As measured, Mg (P63/mmc) has a volume of 23.79 Å³/atom (diffraction).
Q: What does DFT-r2SCAN give for hexagonal close-packed Mg?
A: The volume is 22.4 A^3/atom.

Task: estimate the SCAN result for YBCO (Ba2YCu3O7) (remark: without LO-TO splitting).
Answer: highest Γ-point phonon frequency 581 cm^-1

Q: What does vdW-DF3-opt2 give for AgTi<sub>2</sub> in I4/mmm?
A: The volume is 16.9 A^3/atom.

Task: estimate the r2SCAN+D4 result for Gd3Ga5O12 in Ia-3d (remark: in its own antiferromagnetic order).
Answer: magnetization M 0.00 Bohr magnetons per atom

In the lab, CaF2 (Fm-3m) shows a refractive index of 1.434 (average index). In the lab, CaF2 (Fm-3m) shows a size of the birefringence of 0.0025 (evaporated film, from columnar microstructure, optic axis normal to film).
Q: What does r2SCAN with independent particles and r2SCAN's gap, at 589 nm give for CaF<sub>2</sub> in Fm-3m (with r2SCAN cell and atomic positions)?
A: The refractive index is 1.51 and the linear birefringence is 0.000.

In experiments on KI (Fm-3m), the formation enthalpy is -327.7 kJ/mol (298 K, thermochemical tables).
Q: What does r2SCAN+rVV10 give for NaCl-type KI?
A: The formation energy is -1.69 eV per atom.

When CaZn2P2 (P-3m1) is measured, a = 4.038, c = 6.836 Å (diffraction).
Q: What does revPBE give for CaZn2P2 in P-3m1?
A: The a is 4.075 angstrom and the c-axis lattice parameter is 6.904 angstrom.

Q: What does BLYP give for layered VLiO<sub>2</sub> in R-3m?
A: The formation energy is -2.38 eV per atom.